DFT results

## SrMn3Sn4O12 (Im-3)
DFT (r2SCAN) results
net moment: 0.25 μB/atom

## Ni (Fm-3m), spins alternating (001) planes
DFT (PBEsol) results
net moment: 0.00 μB/atom
expt.: Ni (fcc, Fm-3m): saturation moment per atom 0.606 μB (0 K)

## YGdO3 (P3m1)
HSE03 results
net moment: 1.40 μB/atom

## FeO (Fm-3m)
RPBE results
net moment: 2.00 μB/atom

## Mn3SnP (R-3m)
DFT (r2SCAN) results
net moment: 0.00 μB/atom

## HFeO2 (P-1)
LDA (VWN) results
net moment: 0.00 μB/atom

## YMn2GeC (Cmcm), spins ferromagnetic
optB86b-vdW results
net moment: 0.52 μB/atom

## V2RbO5 (Pmmn)
HSE03 results
remark: doubtful: a reported test of magnetic order or of stability may not show what is said of it
net moment: 0.12 μB/atom

## CuNiCo (C2), (010)-plane biaxial strain: -4.5%
AM05 results
net moment: 0.69 μB/atom

## VBr3, two-dimensional (2D) nanosheet
hybrid DFT (HSE06) results
net moment: 0.50 μB/atom

## GdPtHgMg (F-43m)
PBEsol+U results
net moment: 1.82 μB/atom

## SnFe2PbO6 (R3)
mBJ results
net moment: 0.00 μB/atom

## FeHg13 (C2/m)
DFT (PBEsol) results
net moment: 0.18 μB/atom

## FeCuC2O6 (R-3), (0001)-plane biaxial strain: -1.5%
WC results
net moment: 0.50 μB/atom

## Mn5B2Si (I4/mcm)
WC results
net moment: 0.96 μB/atom
expt.: saturation moment per atom 0.7662 μB (polycrystal, 5 K, SQUID magnetometry)

## ReMoSSe3 (P3m1)
LDA (VWN) results
net moment: 0.00 μB/atom

## rutile CoF2, (001)-plane biaxial strain: -1.2%
PBEsol+U results
net moment: 0.00 μB/atom

## C15 Fe2Zr (Fd-3m)
DFT (PBEsol) results
net moment: 0.98 μB/atom
expt.: net moment 1.15 μB/atom (at 4.2 K, from the saturation magnetisation, on a single crystal)

## CoTl2Ge2O6 (C2221)
PBE+U results
net moment: 0.27 μB/atom

## FeMnSc2O6 (R3)
DFT (PBE) results
remark: not the ground state
net moment: 0.70 μB/atom

## VCrS4 (P-6m2), (0001)-plane biaxial strain: +1.5%
rev-vdW-DF2 results
net moment: 0.11 μB/atom

## Co5Ir (Amm2), (100) in-plane biaxial strain of +2%, no out-of-plane cell relaxation
DFT (PBE) results
net moment: 1.42 μB/atom

## orthorhombic NiMnGe (Pnma), +3.6% strain along the [010] axis, no transverse cell relaxation
DFT (PBE) results
net moment: 1.01 μB/atom

## WNi2CoO6 (R3)
DFT (PBE) results
net moment: 0.30 μB/atom